Calculated properties

r²SCAN+U run on triclinic Fe3Ca2O8 (P-1), neutral Ca-site vacancy (V(Ca)), Ca-rich finished: change of net moment = 0.0 μB
r²SCAN+U+rVV10 run on monoclinic MnS2O8 (C2/m), (100) surface, top layer O, then S, O and 2 O, from the bulk band edges finished: ionization potential = 9.69 eV
r2SCAN meta-GGA run on NaSbF6 (Fm-3m), (111) surface, ending in half a plane of Na over 3 F, from the bulk band edges finished: ionization potential = 10.57 eV
HSE06 hybrid DFT run on Sn2WO5 (P21/c), (100) surface, ending in O over Sn, from the bulk band edges finished: ionization potential = 6.13 eV
r²SCAN with HSE06 band edges run on trigonal PdBaTeO6 (P312), Pd-site vacancy (V(Pd)) (remark: further charges may be stable) finished: transition level above valence band (0/-1) = 1.93 eV, transition level below conduction band (0/-1) = 1.39 eV, transition level above valence band (-1/-2) = 2.20 eV, transition level below conduction band (-1/-2) = 1.12 eV, transition level above valence band (-2/-3) = 2.76 eV, transition level below conduction band (-2/-3) = 0.56 eV
HSE06 hybrid DFT run on α-quartz SiO2 (P3221), C on O's site next to S on O's site (remark: C_O–S_O(-2) has rearranged away from the named sites) finished: binding energy (positive if they attract) (Fermi level at the conduction band's bottom) = 1.49 eV
r²SCAN+rVV10 run on triclinic Nb2S9 (P-1), (1-10) surface, top layer S, then S and 2 S finished: surface energy = 0.17 J/m²
r²SCAN with HSE06 band edges run on grossite (Al4CaO7), Si dopant on an Al site (Si(Al)), 8f (0.16, 0.09, 0.8), growth conditions giving the lowest defect formation energy (remark: further charges may be stable) finished: formation energy with Fermi level in mid gap = -0.46 eV
r²SCAN+rVV10 with HSE06 band edges run on orthorhombic PtOF2 (Pca2_1), Ni dopant on a Pt site (Ni(Pt)), at the chemical potentials of the host's decomposition phases (remark: further charges may be stable) finished: formation energy with Fermi level in mid gap = 3.15 eV
r²SCAN+rVV10 with HSE06 band edges run on rock-salt LaP (Fm-3m), N dopant on a P site (N(P)), at the allowed chemical potentials that minimize its formation energy finished: formation energy with Fermi level in mid gap = 1.07 eV
r²SCAN+U run on BaCrF5 (P212121), (001) surface, ending in 2 F over BaF, from the bulk band edges finished: electron affinity = 2.02 eV
r²SCAN with HSE06 band edges run on α-W2La2O9, native La interstitial (La(i)), at the allowed chemical potentials that minimize its formation energy finished: formation energy with Fermi level at valence band top (charge +3) = -5.81 eV, formation energy with Fermi level at valence band top (charge +2) = -2.33 eV, formation energy with Fermi level at valence band top (charge 0) = 5.12 eV, formation energy with Fermi level at valence band top (charge -1) = 9.94 eV
r²SCAN+rVV10 run on monoclinic SnTlCsSe2 (C2/m) finished: nearest neighbours (Sn–Se) = 2.62 Å, nearest neighbours (Tl–Se) = 2.97 Å, nearest neighbours (Cs–Se) = 3.57 Å
r²SCAN with HSE06 band edges run on monoclinic HgCu2GeSe2S2 (C2), S-site vacancy (V(S)), at the allowed chemical potentials that minimize its formation energy finished: formation energy with Fermi level at valence band top (charge 0) = 0.85 eV, formation energy with Fermi level at valence band top (charge -2) = 2.86 eV
r²SCAN+U run on monoclinic Mn2Na3SbO6 (C2/m), (010) surface, top layer NaMn, then 2 O, from the bulk band edges finished: ionization potential = 3.90 eV
r2SCAN meta-GGA run on monoclinic ZrO2, Al dopant on a Zr site adjacent to a Si dopant on a Zr site (Al(Zr)–Si(Zr)) finished: transition level above valence band (0/-1) = 0.43 eV
RPA+ on HSE06's orbitals run on TiO2, Sn migration by the interstitial mechanism, anatase, charge +4 (remark: In r2SCAN a form with the displaced host atom further from the guest, or the host further rearranged, lies up to 0.2 eV below the lowest compact form; this method missed its lab check) finished: migration barrier (in all three dimensions) = 1.44 eV
r2SCAN meta-GGA run on SrIn2O4 (Pnma) finished: volume = 13.3 Å³ per atom [experimental value: volume 13.10 Å³/atom (diffraction)]
r²SCAN+rVV10 run on Na2C6O4Br2·4H2O (P-1) finished: exfoliation energy without relaxing the layer = 44.2 meV/Å², layer spacing in the crystal = 7.09 Å, shortest contact between layers = 1.79 Å
CCSD(T) embedded in RPA+ run on C, F(i) diffusion, diamond-cubic, +1 charge state (remark: The program warned of excitonic_instability at the lowest form or on the highest hop, so an electronic state may not be the lowest; At the highest saddle the closed shell isn't the lowest electronic state; If the spin changes on the way, to 2 unpaired electrons, the barrier in HSE06 could be as low as 4.49 eV; The program warned of excitonic_instability; not checked against measurements) finished: migration barrier (in all three dimensions) = 4.57 eV
r2SCAN meta-GGA run on Ga2Si2O7 (P21/c), (100) surface, ending in O over Ga, O and Si, from the bulk band edges finished: ionization potential = 9.03 eV
r²SCAN with HSE06 band edges run on orthorhombic AlSiP3 (Pnma), P-site vacancy (V(P)), 8d site (0.11, 0.06, 0.61), growth conditions most favorable to the defect finished: formation energy with Fermi level in mid gap = 2.24 eV
HSE06 hybrid DFT run on trigonal Cu2SrGeS4 (P3_221), (10-10) surface, top layer S, then Cu, from the bulk band edges finished: electron affinity = 3.08 eV
r2SCAN meta-GGA run on orthorhombic W2C, Cu as a dilute alloying solute (remark: it replaces W; with a chemical potential of 0.0 eV for the replaced atom) finished: heat of solution from its element = 1.35 eV
RPA+ on r²SCAN's orbitals run on HfO2, Ti(i) diffusion, polar orthorhombic, +2 charge state, unpaired electrons: 2 (remark: r2SCAN's barrier changed by +0.40 eV from the smaller supercell to the larger, so it may not be converged in the cell's size; If the spin changes on the way, to 0 unpaired electrons, the barrier in r2SCAN could be as low as 2.57 eV; this method missed its lab check) finished: migration barrier (along [0 0 1]) = 2.78 eV
r2SCAN meta-GGA run on orthorhombic Ti5Te (Cmmm), (110) surface, top layer Ti, then Ti and Ti finished: work function = 3.59 eV
r2SCAN meta-GGA run on monoclinic Bi2CaO4 (C2/c), (110) surface, top layer Bi, then CaO3, from the bulk band edges finished: ionization potential = 4.94 eV
r2SCAN meta-GGA run on spinel Sc2MgSe4, (110) surface, top layer half a layer of Se, then half a layer of Sc, half a layer of Se and MgScSe2 finished: filled surface states above valence top = 0.22 eV, tensile surface stress averaged over directions = -0.1 N/m
r²SCAN+rVV10 run on triclinic Cd(H2PO3)2·H2O (P-1), (010) surface, top layer H, then O, from the bulk band edges finished: ionization potential = 8.14 eV
r2SCAN meta-GGA run on orthorhombic In3Mg5 (Fmmm), (111) surface, top layer In, then Mg and, on the other side, top layer Mg, then In, Mg and In finished: mean surface energy = 0.69 J/m², mean tensile surface stress averaged over directions = 1.0 N/m
r2SCAN meta-GGA run on monoclinic Bi2Se3O9 (P2_1/c), (10-1) surface, top layer O, then O and 2 Se finished: filled surface states above valence top = 0.10 eV, empty surface states below conduction bottom = 0.15 eV, tensile surface stress averaged over directions = 0.3 N/m
r2SCAN meta-GGA run on cubic Mn2ZnS4 (Fd-3m), (100) surface, top layer Zn, then Mn2S2 and, on the other side, top layer Mn2S2, then 2 S finished: mean surface energy = 0.45 J/m², mean tensile surface stress averaged over directions = 2.0 N/m